First-principles data

We ran r2SCAN+U+rVV10 on Ca2FeSeCl4 (P-1) and found that its mass per unit volume is 2.78 g/cm³ and its signed distance to the hull of all other phases (positive above) is 18 meV atom⁻¹. When sodium lutetium sulfide (R-3m) (gap: HSE06, wavelength: 450, thickness: 500) is calculated with r2SCAN+rVV10 with independent particles and HSE06's gap, where absorption reaches 1 per μm (remark: by direct transitions alone, 1.08 eV above the indirect gap), the E(α = 1 μm⁻¹) is 4.31 eV. We ran DFT-r2SCAN on NbFe4Si2 (P4_2/mnm) and found that its enthalpy of formation is -0.25 eV per atom. We ran DFT-HSE06 on Ba3MoO6 (P-1) and found that its calculated minimum vertical gap between the valence and conduction bands is 3.37 eV. When PbMg2F6 (Fm-3m) is calculated with DFT-HSE06, the enthalpy of formation is -3.20 eV per atom. When AgGaB4S8 (C2) is calculated with DFT-r2SCAN, the average volume per atom is 16.2 Å³ per atom. We ran r2SCAN+rVV10 on Sr2Mn2SbAs3 (Pmn21) and found that its mass per unit volume is 5.43 g/cm³, its energy of cohesion is 3.77 eV per atom and its Fermi-level density of states is 0.021 per eV per atom. When Sc3B2N4 (Immm) is calculated with DFT-r2SCAN, the modulus of rigidity is 100 GPa and the Young's modulus (Y) is 256 GPa. We ran DFT-r2SCAN on Sr3Ge2O7 (I4/mmm) (no spin) and found that its bulk elastic modulus is 152 GPa. We ran DFT-r2SCAN on BaCuNpS3 (Cmcm) and found that its magnetic moment is 0.67 μB/atom. When MgH2F4 (P21/c) is calculated with rev-vdW-DF2, the exfoliation energy is 11.3 meV/Å^2. We ran DFT-r2SCAN on Fe3InTe3 (C2/m) and found that its calculated Eg is 0.00 eV. We ran DFT-r2SCAN on Lu2GeO5 (C2/c) and found that its magnetic moment is 0.00 μB/atom. We ran DFT-r2SCAN on KCuIO5 (C2/c) and found that its magnetic moment is 0.00 μB/atom. When EuZnH4 (P2_1/m) is calculated with r2SCAN+U, with Eu²⁺ and U = 5 eV, the r2SCAN+U energy of the lowest unoccupied 4f state is 9.6 eV and the top of the occupied 4f states (r2SCAN+U) is -0.7 eV. We ran r2SCAN+rVV10 on Mg2PtBe (P6_3/mmc) and found that its enthalpy of formation is -0.51 eV per atom. When LiAlSiO4 (I212121) is calculated with DFT-HSE06, the calculated minimum vertical gap between the valence and conduction bands is 6.87 eV. We ran DFT-r2SCAN on GdTi6Sn4 (R-3m) and found that its enthalpy of formation is -0.49 eV per atom. We ran DFT-PBE on Li5Si2 (R-3m) and found that its calculated Eg is 0.00 eV. We ran DFT-r2SCAN on GdSn5P4 (R-3m) (remark: the magnetic order is undecided) and found that its magnetic moment is 0.00 μB/atom. We ran r2SCAN+D4 on diarsenic trisulfide (C2) and found that its enthalpy of formation is -0.16 eV per atom. Measurements on As2S3 (amorphous) find a formation enthalpy of -66.9 kJ/mol (298.15 K). We ran DFT-r2SCAN on ferrous sulfide (P4_2/mnm) and found that its calculated Eg is 0.00 eV. Experiment gives FeS (phase not stated) a band gap of 0.1 eV. When Cs2PuO4 (I4/mmm) is calculated with DFT-r2SCAN, the calculated minimum vertical gap between the valence and conduction bands is 0.72 eV. When Pb2AsO3Cl (R3) is calculated with HSE06+D3, the average volume per atom is 19.9 Å³ per atom. We ran DFT-r2SCAN on Lu2Co12P7 (P-6) and found that its maximum on-site magnetic moment is 1.23 μB, its spontaneous magnetization is 0.30 T, its modulus of the electron spin polarization P(EF) is 26 % and its energy change from FM to the most stable non-FM ordering is 11 meV per magnetic atom. As measured, Lu2Co12P7 (P-6) has a saturation moment per atom of 0.19 μB. We ran DFT-r2SCAN on Mg3SiS4Br2 (I41/amd) and found that its enthalpy of formation is -1.34 eV per atom. When hexagonal trisodium bismuthide (P6_3/mmc) is calculated with DFT-HSE06, the calculated Eg is 0.25 eV. Experiment gives Na3Bi (6-layer polytype, P63/mmc) a band gap of 0.07 eV (film, 4 layers, 4.5 K, scanning tunnelling spectroscopy). When BaBe(OH)4 (P4bm) is calculated with r2SCAN+rVV10, the average volume per atom is 9.6 Å³ per atom. We ran r2SCAN+rVV10 on Ca(SH)2 (P-3m1) (orbitals: Ca H S) and found that its exfoliation energy is 16.4 meV/Å^2, its Ca s-projected share of the highest occupied states of the isolated monolayer is 0.0 %, its Ca-d weight at the VBM (freestanding layer) is 0.0 %, its H s-projected share of the highest occupied states of the isolated monolayer is 0.0 %, its S s-projected share of the highest occupied states of the isolated monolayer is 0.0 % and its S p contribution to the monolayer valence band maximum is 99 %. We ran DFT-r2SCAN on ZnFeS2 (P3m1) and found that its mass per unit volume is 3.95 g/cm³, its signed distance to the hull of all other phases (positive above) is 54 meV atom⁻¹ and its energy of cohesion is 3.72 eV per atom. When SrThF4 (I4/mcm) is calculated with DFT-r2SCAN, the magnetic moment is 0.00 μB/atom. We ran DFT-r2SCAN on VOsBe (Pnma) and found that its enthalpy of formation is -0.23 eV per atom.